monoclinic Al2ScYN4 [C2/m, no. 12], neutral vacant N site (next to 3 Al, 2 Sc and 1 Y), 32-atom cell / r2SCAN / calculated widest gap in the density of states around EF 0.483 eV / calculated highest occupied to lowest unoccupied eigenvalue gap 0.000 eV
monoclinic NiMnY2O6 [C2/m, no. 12], neutral H interstitial, 40-atom cell / HSE06 / calculated widest gap in the density of states around EF 2.483 eV / calculated highest occupied to lowest unoccupied eigenvalue gap 2.483 eV / total spin moment per cell 21 μB / highest spin moment of any atom 2.836 μB; vs measured: NiMnY2O6 (P21/c): optical gap 1.68 eV (assuming direct allowed transitions, at an unstated temperature, from a Tauc plot of absorption, on a polycrystal with some impurity phases)
La3YSc2O9 [Cm], F substituting for O (site 3 of 9), 1 in 27 / r²SCAN+D3(BJ) / calculated widest gap in the density of states around EF 3.669 eV / calculated highest occupied to lowest unoccupied eigenvalue gap 0.027 eV
rhombohedral Ta2BaAs2O11 [R-3m, no. 166], substitutional Nb impurity at the Ta site, 12.5% Nb / HSE06 / calculated widest gap in the density of states around EF 4.297 eV / calculated highest occupied to lowest unoccupied eigenvalue gap 4.297 eV
triclinic Zn5Hg2Se2Te5 [P1, no. 1], neutral Te on the Se site (next to 4 Zn), 28-atom cell / HSE06 / calculated widest gap in the density of states around EF 1.258 eV / calculated highest occupied to lowest unoccupied eigenvalue gap 1.258 eV
monoclinic ordered In0.5Ga0.5Se0.875Te0.125 [Pm, no. 6] / r²SCAN+D3(BJ) / calculated widest gap in the density of states around EF 0.903 eV / calculated highest occupied to lowest unoccupied eigenvalue gap 0.903 eV
Sr2OsH6 [Fm-3m], neutral Os interstitial, 72-atom cell / PBEsol (remark: doubtful: the moment doesn't fit the electron count, so bands are partly filled on this k-mesh) / calculated widest gap in the density of states around EF 1.135 eV / calculated highest occupied to lowest unoccupied eigenvalue gap 0.000 eV
rhombohedral CsClF2 [R-3m, no. 166], substitutional I impurity at the Cl site, 1 in 8 / DSH / calculated widest gap in the density of states around EF 7.873 eV / calculated highest occupied to lowest unoccupied eigenvalue gap 7.873 eV
monoclinic BiGdO3 [Cm, no. 8], neutral vacant O site (site 2 of 4), 30-atom cell / DD-RSH-CAM / calculated widest gap in the density of states around EF 2.314 eV / calculated highest occupied to lowest unoccupied eigenvalue gap 2.063 eV / total spin moment per cell 42 μB / highest spin moment of any atom 6.976 μB; vs measured: undoped BiGdO3 (fluorite-type cubic, Fm-3m): band gap 2.25 eV (powder, UV-Vis diffuse reflectance)
rhombohedral CdPbSe2 [R3m, no. 160], substitutional P impurity at the Se site (3-fold site), 1 in 14 / DD-RSH-CAM (remark: doubtful) / calculated widest gap in the density of states around EF 0.656 eV / calculated highest occupied to lowest unoccupied eigenvalue gap 0.656 eV
trigonal RuMn2C6N6 [P-31m, no. 162], neutral N on the C site, 30-atom cell / r2SCAN / calculated widest gap in the density of states around EF 1.474 eV / calculated highest occupied to lowest unoccupied eigenvalue gap 0.935 eV
orthorhombic InS (indium monosulfide) [Pnnm, no. 58] / AM05 / calculated widest gap in the density of states around EF 1.716 eV / calculated highest occupied to lowest unoccupied eigenvalue gap 1.716 eV; vs measured: band gap 1.9 eV (single crystal, 300 K, optical measurements)
rhombohedral Cd7S6Se [R3m, no. 160], substitutional Te impurity at the S site (site 2 of 6), 1 in 18 / PBEsol (remark: doubtful: it relaxed to a cell whose proportions differ from the given one's by over 8%) / calculated widest gap in the density of states around EF 0.687 eV / calculated highest occupied to lowest unoccupied eigenvalue gap 0.687 eV
ScBi2AlO6 [P21/c], Pb substituting for Bi, 1 in 8 / HISS / calculated widest gap in the density of states around EF 2.809 eV / calculated highest occupied to lowest unoccupied eigenvalue gap 1.262 eV / total spin moment per cell 1 μB / highest spin moment of any atom 0.208 μB
orthorhombic Pb6SeTe5 [Pmmm, no. 47] / HISS / calculated widest gap in the density of states around EF 1.001 eV / calculated highest occupied to lowest unoccupied eigenvalue gap 1.001 eV
cubic LiMgN (lithium magnesium nitride) [F-43m, no. 216] / DD-r²SCANH / calculated widest gap in the density of states around EF 4.433 eV / calculated highest occupied to lowest unoccupied eigenvalue gap 4.433 eV; vs measured: LiMgN (alloy, Fm-3m): band gap 3.3 eV
orthorhombic SrAl2S4 (strontium thioaluminate) [Cccm, no. 66] / CAM-B3LYP / calculated widest gap in the density of states around EF 7.932 eV / calculated highest occupied to lowest unoccupied eigenvalue gap 7.932 eV
trigonal ordered Cd0.75Zn0.25S0.25Se0.75 [P3m1, no. 156], substitutional Te impurity at the Se site (site 2 of 3), 1 in 12 / HSE06 / calculated widest gap in the density of states around EF 1.403 eV / calculated highest occupied to lowest unoccupied eigenvalue gap 1.403 eV
8H-silicon carbide / TM / calculated widest gap in the density of states around EF 1.700 eV / calculated highest occupied to lowest unoccupied eigenvalue gap 1.700 eV; vs measured: band gap 2.86 eV (8H, indirect, exciton gap)
monoclinic MgCrO4 (magnesium chromate) [C2/m, no. 12], neutral vacant O site (site 2 of 5), 24-atom cell / r2SCAN / calculated widest gap in the density of states around EF 0.851 eV / calculated highest occupied to lowest unoccupied eigenvalue gap 0.851 eV
orthorhombic Ag3PS4 (silver thiophosphate) [Pmn21, no. 31], substitutional Zr impurity at the Ag site (site 1 of 2), 1 in 12 / LDA (remark: doubtful: the moment doesn't fit the electron count, so bands are partly filled on this k-mesh) / calculated widest gap in the density of states around EF 0.709 eV / calculated highest occupied to lowest unoccupied eigenvalue gap 0.000 eV; vs measured: undoped Ag3PS4 (Pmn21): band gap 2.43 eV (powder, diffuse reflectance)
orthorhombic ordered Ga0.875Al0.125As [Cmm2, no. 35], substitutional Ge impurity at the As site (site 1 of 4), 1 in 16 / HSE06 / calculated widest gap in the density of states around EF 1.330 eV / calculated highest occupied to lowest unoccupied eigenvalue gap 0.000 eV
orthorhombic silver aluminate, substitutional Co impurity at the Ag site, 1 in 8 / MS1 (remark: doubtful: the moment doesn't fit the electron count, so bands are partly filled on this k-mesh) / calculated widest gap in the density of states around EF 0.887 eV / calculated highest occupied to lowest unoccupied eigenvalue gap 0.000 eV; vs measured: undoped AgAlO2 (orthorhombic β, Pna21): band gap 2.95 eV
orthorhombic MnMg3O4 [Cmmm, no. 65], neutral vacant Mg site (site 2 of 2), 32-atom cell / HISS (remark: doubtful) / calculated widest gap in the density of states around EF 3.020 eV